Simulation summary

formula	symmetry	system	lab value	functional	remark	result
spinel Sn3N4	Fd-3m	-	-	PET-OMAD-S (machine-learned potential)	-	relative total energy (P31c phase taken as zero) -158.2 meV per atom
Cs2LiVO4	Cmc21	+2% biaxial strain in the (001) plane, other dimensions held	-	PBE+U	doubtful	electron effective mass m* 4.09 mₑ
C	Fd-3m	-	volume 5.67 Å³/atom (303 K, diffraction)	r2SCAN	-	atomic volume 5.6 A^3/atom
In2SbAsSe3Te3	-	2D sheet	-	GLLB-SC	-	calculated bandgap energy 0.92 eV